Compound & Space group & System & Method & Remark & Result & lab value \\
\hline
(100)-oriented orthorhombic AuCu surface & Pmmn & 8.4 Å film & MS2 & doubtful: it includes the strain energy of another functional's geometry & surface energy 1.57 J/m² & - \\
bcc Ta & - & - & DFT (r2SCAN) & - & lattice constant a 3.308 Å & a = 3.303 Å (bcc, 85 K, powder X-ray diffraction) \\
(111)-oriented L12 TaCo3 surface & - & 4.1 Å film & WC & - & density of states within about 0.2 eV of the Fermi level 1.869 states/eV per atom & - \\
Nb & Im-3m & (110) surface, 6.9 Å film & DFT (LDA) & - & mean distance to the nearest neighbour 2.762 Å; distance between the film's outermost nuclei 4.475 Å; shortest distance between two atoms 2.762 Å & - \\
rhombohedral Rb2Sn2O3 & R-3m & neutral O vacancy (V_O), 28-atom cell, from the pure elements & DFT-PBE & - & defect formation energy 3.94 eV & - \\
TaAsO & P21/c & - & MACE-MPA-0 (machine-learned potential) & - & energy of formation -1.35 eV per atom & - \\
triclinic Sb4Se3Te3 & P-1 & Sn atom occupying a Sb lattice site (Sn_Sb) (site 2 of 2), 1 in 12 & rev-vdW-DF2 & - & substitution energy -0.23 eV & - \\
monoclinic CsCrAs2Te7 & C2 & - & SCAN & doubtful: it includes the strain energy of another functional's geometry & energy of formation -0.23 eV per atom & - \\
triclinic Se5S4 & P1 & - & PBE+D3(BJ) & - & mean electron mass 0.22 electron masses & - \\
trigonal TiSi2TaC4 & P3m1 & - & RPBE & doubtful: the average over energy may be far from the value at the Fermi level itself, and can even change the other way & density of states within about 0.4 eV of the Fermi level 0.226 states/eV per atom & - \\
Ca2Pd3Ge & R-3m & Zr substituting for Ca, 25% Zr & DFT-PBE & - & density of states within about 0.4 eV of the Fermi level 0.531 states/eV per atom & - \\
Rb2KAsF6 & Fm-3m & - & PBEsol+D3(BJ) & - & volume 17.8 Å³ per atom & - \\
orthorhombic YSc2AlN4 & Pmmm & - & DFT-PBE & doubtful: the gap is so narrow that the bands may be inverted & hole mass (harmonic mean over directions) 0.374 m_e & - \\
orthorhombic BaPbS2O8 & Pmc21 & neutral O vacancy (V_O) (site 6 of 6), 24-atom cell & PBE0@PBE & - & theoretical widest gap near the Fermi level 5.260 eV; theoretical gap between filled and empty levels 5.260 eV & - \\
(001)-oriented FeB-type MnB surface & Pnma & 4.1 Å film & DFT-PBE & doubtful & work function 4.71 eV & - \\
trigonal Cd4Hg2S3Se3 & P3m1 & neutral Li interstitial (Li_i), 36-atom cell & DFT (r2SCAN) & doubtful: the moment doesn't fit the electron count, so bands are partly filled on this k-mesh & net spin moment of the cell 0.555 μB; largest spin moment on one atom 0.031 μB & - \\
hexagonal ZrN & P63/mmc & neutral N vacancy (V_N), 36-atom cell & DFT-PBEsol & - & density of states within about 0.4 eV of the Fermi level 0.289 states/eV per atom & - \\
Ru & Fm-3m & (111) surface, 8.7 Å film & revPBE & doubtful: it includes the strain energy of another functional's geometry & surface energy 2.27 J/m² & - \\
monoclinic BiSb3Se2Te4 & Pm & - & PBE+D3(BJ) & - & volume 30.1 Å³ per atom & - \\
(010)-oriented orthorhombic TaVP2 surface & Imm2 & 6.6 Å film & DFT (r2SCAN) & - & work function 4.93 eV & - \\
tetragonal Nb2VCN2 & I4/mmm & - & PET-OMat-S (machine-learned potential) & - & volume 10.6 Å³ per atom & - \\
HfGeO4 & P21/m & - & DFT (LDA) & - & mean distance from Ge to its 7 nearest neighbours 2.119 Å & - \\
monoclinic CoNiSi2 & P21 & neutral Ni-on-Co antisite (Ni_Co), 32-atom cell, from the pure elements & DFT-PBE & - & defect formation energy 0.37 eV & - \\
rhombohedral HgGeSb2 & R3m & S atom occupying a Sb lattice site (S_Sb) (next to 3 Ge and 1 Hg), 1 in 14 & DFT-PBEsol & - & density of states within about 0.4 eV of the Fermi level 0.349 states/eV per atom & - \\
CdHgSSe & Pmm2 & - & HSEsol & - & theoretical widest gap near the Fermi level 0.793 eV; theoretical gap between filled and empty levels 0.793 eV & - \\
hexagonal Ca3VCAs2 & P-6m2 & neutral As vacancy (Vac_As), 28-atom cell, from the pure elements & MACE-MPA-0 (machine-learned potential) & - & defect formation energy 0.53 eV & - \\
monoclinic Bi4Sb2Te9 & C2/m & - & DFT (LDA) & - & theoretical band gap 0.29 eV & - \\
cubic InMo3 & Fm-3m & - & DFT-PBE & doubtful: the cell and its end members may not have kept one structure & energy of mixing from Mo and In in the Im-3m structure 388.2 meV/atom & - \\
FeCoPtNi9 & P3m1 & - & PW91 & - & density of states within about 0.4 eV of the Fermi level 1.254 states/eV per atom; spin polarisation near the Fermi level -62.73 %; largest spin moment on one atom 2.956 μB & - \\
orthorhombic Nb2AsP & Imm2 & - & DFT-PBE & - & lattice constant a 3.385 Å; lattice constant b 3.433 Å; lattice constant c 11.60 Å & - \\
(110)-oriented zinc-blende ZnSe surface & F-43m & 14.2 Å film & PET-OMat-S (machine-learned potential) & - & surface energy 0.30 J/m² & surface energy 0.6 J/m² ((110) face, fracture energy, fracture experiments) \\
(0001)-oriented trigonal SnO2 surface & P3221 & 14.6 Å film & HSE06@PBE & - & electron affinity 5.46 eV & SnO2 (P42/mnm): electron affinity 4.3 eV \\